Simulation summary

According to optB88-vdW, BaAsTe2F in C2/m has an average volume per atom of 30.5 Å^3/atom.
At the PBEsol level, Pd3CoPtNi5 in #6 (ε_biax = +1.5% in the (001) plane) shows a DOS near EF (about ±0.2 eV) of 1.453 states/eV per atom, a spin polarization near the Fermi level of -67.40 %, a largest single-site spin moment (m_max) of 1.897 μB, an elastic strain energy of 5.723 meV per atom and a mean in-plane stress σ∥ (positive = tensile) of 4.821 GPa.
According to AM05, Mn2CuAl5 in Amm2 has a calculated electronic band gap of 0.00 eV.
At the r2SCAN level, CdRhBr6 in #148 shows a DOS near EF (about ±0.2 eV) of 0.780 states/eV per atom.
At the r2SCAN level, Pt3S3TeSe2 in Cm (-0.8% biaxial strain in the (001) plane) shows a DOS near EF (about ±0.2 eV) of 0.154 states/eV per atom.
At the PET-OMAD-S (machine-learned potential) level, MgHgSe2 in #8 shows an energy relative to the ordered Cm structure of -0.308 meV per atom.
At the TASK level, CaAl2S4 in #97 (+1.6% strain applied along the [100] axis) shows a calculated lowest direct band-gap energy E_dir of 5.011 eV. When CaAl2S4 (Fddd) is measured, the optical gap is 4.83 eV (at 13 K, by optical absorption, on a single crystal).
At the PET-OMat-S (machine-learned potential) level, Mn3Co4Ni5 in #25 shows a Voigt–Reuss–Hill shear modulus of 79.05 GPa, a VRH Young's modulus of 200.2 GPa, a νH of 0.267, a longitudinal sound velocity vl (polycrystalline) of 5.377 km s⁻¹, a vt (polycrystal) of 3.034 km s⁻¹ and a Debye characteristic temperature from elastic data of 449.3 K.
According to mTASK, B2 CoFe has a calculated electronic band gap of 0.00 eV. Measurements on CoFe (phase not stated) find a band gap of 0 eV (metallic, no gap).
According to PBEsol+D3(BJ), BiSbTe2Se2 in #8 has a calculated lowest direct band-gap energy E_dir of 0.421 eV.
At the r2SCAN+rVV10 level, α-WCl6 (at a pressure of 1.5 GPa) (remark: doubtful) shows a me* of 0.90 mₑ.
At the MACE-MPA-0 (machine-learned potential) level, La2Rh3Al in #166 (remark: without LO-TO splitting) shows an ω_max(Γ) of 273 cm^-1.
At the TASK level, C12O12Ru4S4 in I-43m (at 4.5 GPa) shows a me* of 3.22 mₑ.
At the r2SCAN+rVV10 level, Sc3AuGa3Ge2 in #189 shows an average volume per atom of 17.8 Å^3/atom.
At the MS0 level, RbTe in #55 shows a calculated electronic band gap of 1.36 eV.
According to revTPSS, palmierite-type Ba3Nb2O8 in #166 (ε_biax = +1% in the (0001) plane) has a calculated lowest direct band-gap energy E_dir of 4.814 eV.
According to HSE06+D3, 2H-SnS2 in #164 (applied [1-100]–[11-20] shear of +3.6%) has a calculated lowest direct band-gap energy E_dir of 2.787 eV, a hole effective mass mh* harmonically averaged over directions of 0.554 mₑ, an elastic strain energy of 4.639 meV per atom and a shear stress of 1.759 GPa. In experiments on unstrained SnS2 (CdI2 type (C6), P-3m1), the smallest direct gap is 2.88 eV (direct transition, optical absorption).
According to N12-SX, InGa2BP4 in #115 has a calculated lowest direct band-gap energy E_dir of 1.340 eV.
At the PBEsol level, NaTlO in #59 shows a vt (polycrystal) of 1.381 km s⁻¹ and a Debye characteristic temperature from elastic data of 170.5 K.
At the r2SCAN level, In3Al2Sb3As2 in #8 (at a pressure of 2 GPa) shows an average volume per atom of 28.8 Å^3/atom.
At the PBEsol level, L12 CoPt3 (+1% strain applied along the [001] axis) shows a calculated electronic band gap of 0.00 eV.
At the r2SCAN+rVV10 level, NiTa2Cl12 in P-1 (-3.6% uniaxial strain along [100]) shows an average volume per atom of 22.9 Å^3/atom.
At the PBEsol+DMFT level, NbMn2Fe in #123 shows a calculated electronic band gap of 0.00 eV.
At the HSE06 level, BaTiS3 in #156 shows a calculated lowest direct band-gap energy E_dir of 1.615 eV. In the lab, BaTiS3 (quasi-1D hexagonal, P63cm) shows a band gap of 0.28 eV (optical absorption).